First-principles data

ZrW2O8 (space group P21/m) | r²SCAN+rVV10 | atomic volume: 13.6 A^3/atom; vs lab value: ZrW2O8 (P213): volume = 17.44 Å³/atom (diffraction)
Al$_{2}$InZnAsSe$_{4}$ (space group No. 5) | r²SCAN+rVV10 | ΔH$_{f}$: -0.80 eV per atom